Calculated properties

r2SCAN meta-GGA gives SrPd2Sn3 [C2/m, monoclinic] a resistivity times mean free path along worst axis of 35.8 ×10⁻¹⁶ Ω m².
r2SCAN+rVV10 predicts that C7H7N3 [Pca21, orthorhombic] has a volume of 9.3 Å³ per atom.
r2SCAN meta-GGA gives CeAcBeN3 [P21/m, monoclinic] an electron mass (along b) of 0.58 m_e, an electron mass (at 12° from c) of 0.79 m_e and an electron mass (at 12° from the normal to the bc plane) of 4.6 m_e.
r2SCAN meta-GGA predicts that Sr2PtAg3Sn4 [P-4m2, tetragonal] has a states at the Fermi level of 0.44 per eV per atom.
r2SCAN meta-GGA gives FeRh4Zn2Ga [P4/mmm] a shear modulus of 93.7 GPa, a Young's modulus of 244 GPa, a Poisson ratio of 0.30, a density of 10.4 g/cm³, a hydrostatic bulk modulus of 208 GPa and a universal anisotropy index of 0.33.
r2SCAN meta-GGA gives RhZnGa2 [Cmcm] a field gradient Vzz (Rh) of 4.85 ×10²¹ V/m², a field gradient's asymmetry (Rh) of 0.07, a field gradient Vzz (Zn) of -7.47 ×10²¹ V/m², a field gradient's asymmetry (Zn) of 0.35, a quadrupole coupling size (Zn) of 22.0 MHz and a highest NQR line (Zn) of 6.46 MHz.
r2SCAN+rVV10 gives 2H-NbTe2 a resistivity times mean free path along worst axis of 537 ×10⁻¹⁶ Ω m².
r2SCAN+rVV10 gives YAgTeSe [Cmm2, orthorhombic] a shear modulus of 24.9 GPa, a Young's modulus of 64.7 GPa, a Poisson ratio of 0.30, a density of 6.30 g/cm³, a hydrostatic bulk modulus of 53.6 GPa and a universal anisotropy index of 0.51.
r2SCAN+rVV10 predicts that BaIn2Te2S2 [Cccm, orthorhombic] has a quadrupole coupling size (S) of 15.9 MHz and a highest NQR line (S) of 8.28 MHz.
r2SCAN+rVV10 gives Ag3SeAt [P21, monoclinic] a mean Bader charge (Ag) of 0.26 e, a mean Bader charge (Se) of -0.54 e and a mean Bader charge (At) of -0.25 e.
r2SCAN meta-GGA gives Mo2C [P-31m, trigonal] a states at the Fermi level of 0.64 per eV per atom.
r2SCAN meta-GGA gives NiPt3Zn4 [I4/mmm, tetragonal] a field gradient Vzz (Ni) of 2.02 ×10²¹ V/m², a field gradient's asymmetry (Ni) of 0.00, a quadrupole coupling size (Ni) of 7.91 MHz, a highest NQR line (Ni) of 3.95 MHz, a field gradient Vzz (Zn) of -2.16 ×10²¹ V/m² and a field gradient's asymmetry (Zn) of 0.71.
r2SCAN meta-GGA predicts that Y3Ir7Zn2 [R-3m, rhombohedral] has a field gradient Vzz (Zn) of -8.44 ×10²¹ V/m², a field gradient's asymmetry (Zn) of 0.00, a quadrupole coupling size (Zn) of 24.9 MHz and a highest NQR line (Zn) of 7.47 MHz.
r2SCAN+U predicts that AgFeP2O7 [P21/c, monoclinic] has a largest spin moment within a sphere of 4.04 μB, a mean spin splitting in the top 1 eV of filled states of 0.006 eV, a mean spin splitting in the bottom 1 eV of empty states of 0.002 eV and a best other order less best altermagnet of 0.3 meV per magnetic atom.
r2SCAN meta-GGA gives Ni15Al4Sb [P4/mmm, tetragonal] a theoretical band gap of 0.00 eV.
r2SCAN+rVV10 predicts that RbLiBeI4 [P21/m, monoclinic] has a mean Bader basin volume (Rb) of 30.4 Å³, a mean Bader basin volume (Li) of 4.5 Å³, a mean Bader basin volume (Be) of 2.7 Å³ and a mean Bader basin volume (I) of 52.9 Å³.
r2SCAN+rVV10 predicts that C14H16O2Pd [C2221, orthorhombic] has an energy above hull of 212 meV/atom, a cohesive energy of 4.81 eV/atom and a density of 1.88 g/cm³.
r2SCAN+rVV10 predicts that NaAgTiCl6 [P312, trigonal] has an electron density of states mass of 12 m_e, an effective density of conduction states at 300 K of 1.1e+21 per cm³, a distance to the next conduction band of 0.05 eV, a hole mass of 3.5 m_e, a hole density of states mass of 5.8 m_e and an effective density of valence states at 300 K of 3.5e+20 per cm³.
As measured, TiCl3 (P63/mcm) has a refractive index of 1.85 (at 700 nm, optical interference during film growth). r2SCAN+U+rVV10 shifted to the HSE06 gap predicts that TiCl3 [C2/m, monoclinic] has a refractive index at 589 nm (at 25° from c) of 1.92, a refractive index at 589 nm (along b) of 1.98 and a refractive index at 589 nm (at 25° from a) of 2.10.
r2SCAN meta-GGA gives Hf2CoIr2CuGa2 [P-4m2, tetragonal] a plasma frequency of 3.93 eV, a rms Fermi velocity of 4.71 ×10⁵ m/s, a resistivity times mean free path of 15.3 ×10⁻¹⁶ Ω m², a lowest plasma frequency of 3.92 eV, a highest plasma frequency of 3.93 eV and a resistivity times mean free path along best axis of 15.3 ×10⁻¹⁶ Ω m².
r2SCAN+U predicts that Ag3CrI2F6 [C2/m] has a volume of 18.8 Å³ per atom.
r2SCAN+rVV10 gives Pb7SBr12 [R-3, rhombohedral] a volume of 35.8 Å³ per atom.
r2SCAN meta-GGA gives Gd6MgSi2S14 [P3] an effective density of valence states at 300 K of 6.2e+19 per cm³, a distance to the next valence band of its spin of 0.01 eV and a distance to the valence top of the other spin of 0.00 eV.
r2SCAN+rVV10 gives Cd(H2PO4)2·2H2O [P21/c] an energy of formation of -1.59 eV per atom.
r2SCAN meta-GGA gives Y8Si5As [I-4, tetragonal] a shear modulus of 44.6 GPa, a Young's modulus of 111 GPa, a Poisson ratio of 0.25, a density of 4.55 g/cm³, a hydrostatic bulk modulus of 73.8 GPa and a universal anisotropy index of 0.25.
r2SCAN+rVV10 shifted to the HSE06 gap gives K2ZrTeS2 [Cmcm, orthorhombic] a theoretical onset above band gap of 0.67 eV, an onset of direct absorption at 10 per μm of 2.65 eV, a direct absorption at 589 nm of 0.43 per μm and an efficiency of an ideal solar cell 0.5 μm thick by direct absorption of 15.2 %.
r2SCAN meta-GGA gives Rb5AlMo4O16 [P1, triclinic] an energy of formation of -2.31 eV per atom.
HSE06 hybrid DFT predicts that Ra2YCo3O7 [P2/m, monoclinic] has a theoretical band gap of 0.00 eV.
r2SCAN meta-GGA predicts that SrPdPtSn2 [I-4m2, tetragonal] has a unscreened plasma energy of free electrons of 5.32 eV, a least unscreened plasma energy over polarisations of 5.14 eV, a lowest plasmon of 11.73 eV, a plasmonic quality −ε1/ε2 at 633 nm of 0.54, a sunlight absorbed by an opaque piece of 39 % and a daylight through a 10 nm film of 48 %.
r2SCAN meta-GGA predicts that Mg3Cu2Ga [Fd-3m, cubic] has a mean Bader basin volume (Mg) of 8.0 Å³, a mean Bader basin volume (Cu) of 27.6 Å³ and a mean Bader basin volume (Ga) of 19.3 Å³.
r2SCAN meta-GGA predicts that V2CuSb3 [P-4m2, tetragonal] has a quadrupole coupling size (Cu) of 1.29 MHz and a highest NQR line (Cu) of 0.644 MHz.
r2SCAN meta-GGA gives Ti4Ru3Ga [P4/mmm, tetragonal] a colour CIELAB (L*) of 80, a colour CIELAB (a*) of 1, a colour CIELAB (b*) of -2 and a colour CIELAB (C*) of 2.